Task: estimate the DFT (LDA) result for full-Heusler ZrRu₂Sn.
Answer: N(E) within ~0.2 eV of EF 0.115 states/eV per atom, Hill-averaged shear modulus GH 113.8 GPa, VRH Young's modulus 291.8 GPa, single-crystal elastic constant C11 372.9 GPa, single-crystal elastic constant C12 148.8 GPa and single-crystal elastic constant C44 114.9 GPa

Q: What does DFT (r2SCAN) give for InCuAl₂O₄ (#187) (-2.25% uniaxial strain along [11-20], other dimensions held)?
A: The lowest zone-center optical phonon frequency (negative if imaginary) is 60.86 1/cm.

In the lab, unstrained Bi (R-3m) shows a volume of 35.07 Å³/atom (78 K, diffraction).
Q: What does hybrid DFT (HSE06) give for bismuth-IV (-3% uniaxial strain along [010])?
A: The mean atomic volume is 31 Å^3/atom.

Q: What does r2SCAN+D3(BJ) give for CuClI (P-1) (+0.75% uniaxial strain along [100])?
A: The N(E) within ~0.2 eV of EF is 0.556 states/eV per atom, the elastic strain energy is -0.002 meV/atom and the σ (uniaxial, tension positive) is 0.090 GPa.

Q: What does DFT (PBEsol) give for Ag6InSn (P-6m2)?
A: The N(E) within ~0.2 eV of EF is 0.297 states/eV per atom.

Task: estimate the DFT (LDA) result for TiPt₃S₃Te₄Se (#8) (+1.6% biaxial strain in the (100) plane).
Answer: N(E) within ~0.4 eV of EF 0.329 states/eV per atom

Task: estimate the HSE12s result for Ca₂AgSbS₄ (#10).
Answer: theoretical E_gap 1.7 eV

Task: estimate the DFT (LDA) result for TaMo3 (Immm).
Answer: N(E) within ~0.2 eV of EF 0.478 states/eV per atom and ⟨vF⟩ 7.510 10⁵ m/s

Q: What does DFT (PBEsol) give for MgTiFe₄ (#216) (+1% uniaxial strain along [111]) (remark: doubtful)?
A: The elastic strain energy is 0.929 meV/atom and the σ (uniaxial, tension positive) is 2.532 GPa.

Q: What does DFT (r2SCAN) give for double perovskite NaLa₂TaO₆ (+1.6% biaxial strain in the (100) plane)?
A: The mean atomic volume is 14 Å^3/atom.

Q: What does MACE-MPA-0+D3(BJ) (machine-learned potential) give for Li₉NTe₃ (#221)?
A: The longitudinal wave velocity of the polycrystalline aggregate is 4.807 km/s, the transverse sound velocity vt of the polycrystalline aggregate is 2.973 km/s and the Debye temperature (elastic) is 386.9 K.

Task: estimate the DFT (LDA) result for BiSc₃O₆ (#148).
Answer: mean atomic volume 13 Å^3/atom